Simulation summary

| compound | symmetry | system | functional | result | measured |
|---|---|---|---|---|---|
| Sr2GeS4 | Ama2 | (110)-oriented surface | r2SCAN meta-GGA | specific surface energy 0.4 J/m2 | - |
| Sc2Se3 | Fddd | substitutional manganese on the scandium site | the study of a defect (r²SCAN, against HSE06's band edges) | defect formation energy at mid-gap under the most favorable growth conditions 0.25 eV; E_form (lowest-energy defect site, midgap EF, growth conditions favouring the defect) 0.17 eV | - |
| Zr5Ti7O24 | Pc | - | r2SCAN meta-GGA | incompressibility 177 GPa | - |
| Ba3SbAs | P21/c | - | r²SCAN+rVV10 | rigidity modulus 13 GPa; Young's modulus E 34 GPa | - |
| trigonal Y2O2S | - | - | G0W0 from r²SCAN | calculated Eg^G₀W₀ 4.91 eV | band gap = 4.8 eV |
| CdZrF6 | R-3 | (0001) surface | r²SCAN+rVV10 | E_vac − E_VBM 9.7 eV | - |
| ordered GeTe0.875Se0.125 | R3m | - | r²SCAN+rVV10 | volume per atom 27 Å³/atom | - |
| ZrCoZn | Cmcm | - | r2SCAN meta-GGA | mass per unit volume 7.85 g/cm³; energy above the convex hull of competing phases 15 meV/atom; cohesive energy per atom 4.26 eV atom⁻¹; Fermi-level density of states 0.53 per eV per atom | - |
| La3Pt4Zn7 | Immm | (001)-oriented surface | r2SCAN meta-GGA | specific surface energy 1.0 J/m2 | - |
| PdSnSe2 | Pbcm | - | r2SCAN meta-GGA | incompressibility 55 GPa | - |
| chalcopyrite MgSiP2 | - | - | r2SCAN meta-GGA | mass per unit volume 2.28 g/cm³; cohesive energy per atom 3.81 eV atom⁻¹ | density = 2.296 g/cm³ (chalcopyrite, X-ray) |
| Zn2Co3O8 | C2/m | neutral vacant oxygen site, oxygen-rich environment | r2SCAN meta-GGA | defect formation enthalpy ΔHf 2.0 eV | - |